Computed values

Q: What does r²SCAN give for Li2O [Pnma]?
A: The calculated band-gap energy is 6.58 eV.
When Li2O (Fm-3m) is measured, the optical gap is 6.6 eV (optical absorption).

Task: estimate the HSE result for AgCuSe4 [P21/m, no. 11].
Answer: calculated band-gap energy 0.00 eV